{"formula": "UB2N4", "sg": "#21", "xc": "DFT-r2SCAN", "average volume per atom [Å³ per atom]": 8.8}
{"formula": "alpha-BiB3O6", "sg": "C2", "xc": "DFT-r2SCAN", "average volume per atom [Å³ per atom]": 11.4, "expt.": "volume = 11.13 Å³/atom (diffraction)"}
{"formula": "K3BF6", "sg": "#87", "xc": "r2SCAN0", "average volume per atom [Å³ per atom]": 13.5}
{"formula": "MnOF", "sg": "#11", "xc": "r2SCAN+rVV10", "average volume per atom [Å³ per atom]": 11.0}
{"formula": "double perovskite LiBa2ReO6", "xc": "DFT-r2SCAN", "average volume per atom [Å³ per atom]": 13.4}
{"formula": "potassium calcium tin oxide (K2CaSnO4)", "sg": "#10", "xc": "DFT-r2SCAN", "average volume per atom [Å³ per atom]": 14.9}
{"formula": "MnF2", "sg": "P-3m1", "xc": "r2SCAN+U", "average volume per atom [Å³ per atom]": 13.7, "expt.": "MnF2 (P42/mnm): volume = 13.10 Å³/atom (diffraction)"}
{"formula": "barium aluminum oxide (Ba3Al2O6)", "sg": "#2", "xc": "DFT-r2SCAN", "average volume per atom [Å³ per atom]": 18.0}
{"formula": "potassium barium palladium arsenide (KBaPdAs)", "sg": "#62", "xc": "DFT-r2SCAN", "average volume per atom [Å³ per atom]": 28.2}
{"formula": "HgIn2Te4", "sg": "C2/m", "xc": "r2SCAN+rVV10", "average volume per atom [Å³ per atom]": 34.8, "expt.": "HgIn2Te4 (I-4): volume = 33.81 Å³/atom (diffraction)"}
{"formula": "KCr2P2", "sg": "I4/mmm", "xc": "r2SCAN+rVV10", "average volume per atom [Å³ per atom]": 20.7}
{"formula": "LaRhSb", "sg": "P63/mmc", "xc": "DFT-r2SCAN", "average volume per atom [Å³ per atom]": 25.1}
{"formula": "Na3I2Cl", "sg": "#164", "xc": "r2SCAN+rVV10", "average volume per atom [Å³ per atom]": 28.8}
{"formula": "barium tin telluride (Ba2Sn6Te9)", "sg": "#162", "xc": "DFT-r2SCAN", "average volume per atom [Å³ per atom]": 36.3}
{"formula": "Mn(CN)2", "sg": "P-43m", "xc": "DFT-r2SCAN", "average volume per atom [Å³ per atom]": 22.4}
{"formula": "Y2Co15Cu2", "sg": "C2/m", "xc": "DFT-r2SCAN", "average volume per atom [Å³ per atom]": 12.7}